Calculated properties

Compound & Space group & Case & Method & Remark & Result & measured \\
\hline
PbZrO$_3$ (lead zirconium oxide) & No. 55 & Ga$_{Pb}$ center (8-fold site), 1 in 8 & HSE & - & theoretical widest gap near the Fermi level 1.760 eV; theoretical gap between filled and empty levels 1.760 eV; net spin moment of the cell 1 μB; largest spin moment on one atom 0.186 μB & - \\
M'-YTaO4 & P2/c & - & DD-r²SCANH & - & theoretical widest gap near the Fermi level 6.717 eV; theoretical gap between filled and empty levels 6.717 eV & optical gap 5.1 eV (at an unstated temperature, from absorption and luminescence, on a powder) \\
AlGaS$_3$ & - & Ga$_{Al}^{0}$ center in a sheet, 20-atom cell & HSE & - & theoretical widest gap near the Fermi level 3.366 eV; theoretical gap between filled and empty levels 3.366 eV & - \\
Ag$_2$O$_3$ (disilver trioxide) & No. 43 & Al$_{Ag}$ center, 1 in 12 & LDA & - & theoretical widest gap near the Fermi level 0.311 eV; theoretical gap between filled and empty levels 0.311 eV & - \\
monoclinic digallium triselenide & - & Cd$_{Ga}$ center (site 2 of 2), 1 in 20 & HSE & - & theoretical widest gap near the Fermi level 1.579 eV; net spin moment of the cell 1 μB; largest spin moment on one atom 0.324 μB & undoped Ga2Se3 (β, Cc): band gap 1.96 eV (300 K, indirect, electroabsorption) \\
RbSnBi & P63mc & - & r²SCAN50 & doubtful & theoretical widest gap near the Fermi level 1.031 eV; theoretical gap between filled and empty levels 1.031 eV & - \\
MgPb5S2Se4 & P-1 & - & HSE & - & theoretical widest gap near the Fermi level 1.030 eV; theoretical gap between filled and empty levels 1.030 eV & - \\
chalcopyrite AgAlSe2 & I-42d & In substituting for Ag, 1 in 8 & HSE & - & theoretical widest gap near the Fermi level 0.874 eV; theoretical gap between filled and empty levels 0.496 eV & undoped AgAlSe2 (I-42d): band gap 2.55 eV \\
Zn$_2$CsBO$_3$Cl$_2$ & No. 155 & N$_{O}$ center, 1 in 12 & GGA-PBEsol & - & theoretical widest gap near the Fermi level 2.709 eV; theoretical gap between filled and empty levels 0.949 eV & - \\
RbGeF$_2$Cl & No. 11 & O$_{Cl}$ center, 1 in 6 & HSE & - & theoretical widest gap near the Fermi level 2.356 eV; theoretical gap between filled and empty levels 1.981 eV; net spin moment of the cell 1 μB; largest spin moment on one atom 0.196 μB & - \\
Zn$_7$CdS$_6$Se$_2$ & No. 8 & - & HSE & - & theoretical widest gap near the Fermi level 2.688 eV; theoretical gap between filled and empty levels 2.688 eV & - \\
Al1 B1 Ga1 N3 & P2$_1$, No. 4 & zinc on the boron site, 1-in-6 replacement & DD-RSH-CAM & - & theoretical widest gap near the Fermi level 4.324 eV; theoretical gap between filled and empty levels 0.000 eV; net spin moment of the cell 1 μB; largest spin moment on one atom 0.286 μB & - \\
In$_5$RbS$_8$ & No. 12 & P$_{S}$ center (site 4 of 4), 1 in 16 & DD-r²SCANH & doubtful & theoretical widest gap near the Fermi level 1.388 eV & - \\
stannite-type CZGS & - & germanium-site vanadium, 1 in 4 & DD-PBE0 & doubtful & theoretical widest gap near the Fermi level 0.953 eV & undoped Cu2ZnGeS4 (stannite, I-42m): band gap 2.25 eV (300 K, direct) \\
Sr$_2$GeO$_4$ (strontium orthogermanate) & No. 70 & - & HSE & - & theoretical widest gap near the Fermi level 5.238 eV; theoretical gap between filled and empty levels 5.238 eV & - \\
RhKCs$_2$Cl$_6$ & No. 225 & - & HSE & - & theoretical widest gap near the Fermi level 3.431 eV; theoretical gap between filled and empty levels 3.431 eV & - \\
monoclinic wolframite scandium orthoniobate & - & niobium-site vanadium, 25% V & LDA & - & theoretical widest gap near the Fermi level 2.515 eV; theoretical gap between filled and empty levels 2.515 eV & undoped ScNbO4 (monoclinic wolframite-type, P2/c): band gap 4.8 eV (powder, UV-vis diffuse reflectance) \\
La4Ti3O12 & R-3 & Ga substituting for Ti (site 2 of 2), 1 in 6 & PBE0 & - & theoretical widest gap near the Fermi level 4.041 eV; theoretical gap between filled and empty levels 0.900 eV; net spin moment of the cell 1 μB; largest spin moment on one atom 0.245 μB & undoped La4Ti3O12 (R-3): band gap 3.95 eV (powder, diffuse reflectance onset) \\
Mn2SnS4 & Cmmm & Br substituting for S (5-fold site), 1 in 16 & HSE & - & theoretical widest gap near the Fermi level 1.215 eV; theoretical gap between filled and empty levels 0.000 eV & - \\
SrB$_4$O$_7$ (strontium tetraborate) & No. 31 & - & AM05 & - & theoretical widest gap near the Fermi level 7.202 eV; theoretical gap between filled and empty levels 7.202 eV & optical gap 10.33 eV (orthorhombic Pmn21, optical absorption edge) \\
Mg5MnS6 & C2/m & neutral F interstitial, 36-atom cell & GGA-PBEsol & doubtful & theoretical widest gap near the Fermi level 0.286 eV & - \\
Cd8S4SeTe3 & Pm & O substituting for S (site 2 of 4), 1 in 8 & HSE & - & theoretical widest gap near the Fermi level 0.641 eV; theoretical gap between filled and empty levels 0.641 eV & - \\
VY$_2$AsO$_8$ & No. 119 & - & HSE & - & theoretical widest gap near the Fermi level 5.015 eV; theoretical gap between filled and empty levels 5.015 eV & - \\
B2PAs & Cm & under +1.2% of biaxial strain in the (10-10) plane ({211} on the underlying cubic axes) & rev-vdW-DF2 & - & theoretical widest gap near the Fermi level 0.917 eV; theoretical gap between filled and empty levels 0.917 eV & - \\
2H-molybdenum(IV) telluride & - & - & HISS & - & theoretical widest gap near the Fermi level 1.223 eV; theoretical gap between filled and empty levels 1.223 eV & band gap 1.0 eV (indirect, bulk) \\
Cd$_2$Mg$_2$STe$_3$ & No. 1 & As$_{Te}$ center (next to 3 Cd and 1 Mg), 1 in 12 & SG4 & - & theoretical widest gap near the Fermi level 1.045 eV; theoretical gap between filled and empty levels 0.000 eV & - \\
KCr3S5 & C2/m & neutral S vacancy (site 4 of 5), 36-atom cell & HSE & not the ground state; doubtful & theoretical widest gap near the Fermi level 0.492 eV & - \\
AgBF$_4$ (silver fluoroborate) & No. 63 & - & HSE & - & theoretical widest gap near the Fermi level 5.253 eV; theoretical gap between filled and empty levels 5.253 eV & - \\
HfZrSSe3 & P-3m1 & neutral S-on-Se antisite (site 3 of 3), 48-atom cell & DD-PBE0 & - & theoretical widest gap near the Fermi level 0.807 eV; theoretical gap between filled and empty levels 0.807 eV & - \\
AlSr$_2$BaO$_4$F & No. 140 & Bi$_{Sr}$ center, 1 in 8 & GGA-PBEsol & - & theoretical widest gap near the Fermi level 2.494 eV; theoretical gap between filled and empty levels 0.555 eV & - \\
Zn$_2$SiO$_4$ (zinc orthosilicate) & No. 122 & Ni$_{Zn}$ center, 1 in 8 & GGA-PBEsol & - & theoretical widest gap near the Fermi level 0.468 eV; theoretical gap between filled and empty levels 0.468 eV & undoped Zn2SiO4 (willemite, R-3): band gap 5.4 eV \\
trirutile magnesium ditantalate & - & Ru$_{Ta}$ center, 1 in 8 & GGA-PBEsol & doubtful & theoretical widest gap near the Fermi level 1.233 eV & undoped MgTa2O6 (P42/mnm): band gap 4.28 eV (absorption edge in optical transmission) \\